Task: estimate the r2SCAN+rVV10 result for rhombohedral Cs₂InRhTe₂Se₂ in R-3m, No. 166.
Answer: net spin moment 0.00 Bohr magnetons per atom

Task: estimate the DFT-r2SCAN result for the trigonal AgHfTi₂S₆ (2-1-12) surface in P-31m, No. 162.
Answer: vacuum work function 5.07 eV

Q: What does PBEsol, at the ground state's structure give for tetragonal CaLaMgPN₄ in I-4, No. 82?
A: The estimated energy of the trivalent cerium 5d state below the bottom of the conduction band is 0.41 eV.

Q: What does DFT-r2SCAN give for orthorhombic Ti₂CuAuSi₂ in Pmc2₁, No. 26?
A: The calculated electronic band gap is 0.00 eV.

In experiments on Nb3Ga (Pm-3n), the volume is 17.21 Å³/atom (diffraction).
Task: estimate the DFT-r2SCAN result for tetragonal Nb₃Ga in P4/mmm, No. 123.
Answer: mean atomic volume 17.2 Å³/atom

Q: What does DFT-r2SCAN give for the (100) surface of Ag3VTe4 in P-43m?
A: The surface energy per unit area is 0.28 J m⁻².

Q: What does r2SCANh give for tetragonal Cu₁₆CdGa₆ZrB₈S₃₂ in I-4, No. 82?
A: The bandgap calculated with spin–orbit coupling (SOC) is 1.60 eV, the density ρ is 4.31 g cm⁻³ and the energy relative to competing phases is 31 meV atom⁻¹.

Task: estimate the DFT-r2SCAN result for the hexagonal Zr₄SnB₂N₂ (10-12) surface in P-6m2, No. 187.
Answer: surface energy per unit area 1.84 J m⁻²

Q: What does DFT-r2SCAN give for the (010) surface of Cu4GaTi3Ru4O24 in Immm?
A: The surface energy per unit area is 0.53 J m⁻².

Q: What does PBE0 give for MnSc14HfO24 in P-1?
A: The mean atomic volume is 11.9 Å³/atom.

Q: What does DFT-r2SCAN give for the (0001) surface of NaHf2N3 in P63/mmc?
A: The VBM depth below vacuum is 1.27 eV.

Q: What does DFT-r2SCAN give for orthorhombic PdTaO₄ in Cmmm, No. 65?
A: The net spin moment is 0.00 Bohr magnetons per atom.

Task: estimate the DFT-r2SCAN result for the helium interstitial in orthorhombic ZrNiSi in Pnma, No. 62.
Answer: single-atom helium binding energy in the host -3.17 eV, relaxation volume of one He interstitial 5.5 Å^3 and change in total magnetic moment of the cell on adding one He atom 0.00 Bohr magnetons

Task: estimate the DFT-r2SCAN result for orthorhombic Tm₂Te₃ in Fddd, No. 70.
Answer: G 25 GPa and Young's modulus 60 GPa

Q: What does DFT-r2SCAN give for LuNiSi in P63/mmc?
A: The net spin moment is 0.00 Bohr magnetons per atom.

Q: What does r2SCAN+rVV10 give for rhombohedral CsPt₃In₅Ga in R-3m, No. 166?
A: The density ρ is 8.72 g cm⁻³, the E_coh is 4.06 eV per atom and the Fermi-level density of states is 0.461 per eV per atom.